{"compound": "Zr7W6O30", "space_group": "P3", "system": "on the lattice of Ti7W6O30", "method": "MACE-MPA-0 (machine-learned potential)", "remark": "without LO-TO splitting", "highest optical phonon frequency at Γ [cm^-1]": 890}
{"compound": "Sr2NiAg", "space_group": "#194", "method": "PBEsol", "remark": "without LO-TO splitting", "highest optical phonon frequency at Γ [cm^-1]": 201}
{"compound": "lithium bismuthate", "space_group": "#161", "method": "PBEsol", "remark": "without LO-TO splitting", "highest optical phonon frequency at Γ [cm^-1]": 613}
{"compound": "LaZr2Ge", "space_group": "Cmcm", "method": "MACE-MPA-0 (machine-learned potential)", "remark": "without LO-TO splitting", "highest optical phonon frequency at Γ [cm^-1]": 146}
{"compound": "Ti3V2Co3", "space_group": "#71", "method": "MACE-MPA-0 (machine-learned potential)", "remark": "without LO-TO splitting", "highest optical phonon frequency at Γ [cm^-1]": 281}
{"compound": "Cs2IrBr5", "space_group": "#123", "method": "MACE-MPA-0 (machine-learned potential)", "remark": "without LO-TO splitting", "highest optical phonon frequency at Γ [cm^-1]": 179}
{"compound": "LaCu2BiO2S2", "space_group": "#35", "method": "SevenNet-0 (machine-learned potential)", "remark": "without LO-TO splitting", "highest optical phonon frequency at Γ [cm^-1]": 497}
{"compound": "C10H2F2O2S2", "space_group": "#15", "method": "SevenNet-0+D3(BJ) (machine-learned potential)", "remark": "without LO-TO splitting", "highest optical phonon frequency at Γ [cm^-1]": 3242}
{"compound": "Au2Ag6P", "space_group": "#71", "method": "PET-OMAD-S (machine-learned potential)", "remark": "without LO-TO splitting", "highest optical phonon frequency at Γ [cm^-1]": 168}
{"compound": "BaAlGeH", "space_group": "#156", "system": "under uniaxial strain of +1% in the [0001] direction", "method": "PBEsol", "remark": "without LO-TO splitting", "highest optical phonon frequency at Γ [cm^-1]": 1243, "experiment": "unstrained BaAlGeH (P3m1): highest zone-centre phonon = 1250 cm⁻¹ (powder, infrared and inelastic neutron scattering)"}
{"compound": "yttrium monophosphide", "space_group": "#225", "method": "r2SCAN", "remark": "without LO-TO splitting", "highest optical phonon frequency at Γ [cm^-1]": 237}
{"compound": "Ru2NiAl4", "space_group": "#166", "method": "HSE06", "remark": "without LO-TO splitting", "highest optical phonon frequency at Γ [cm^-1]": 386}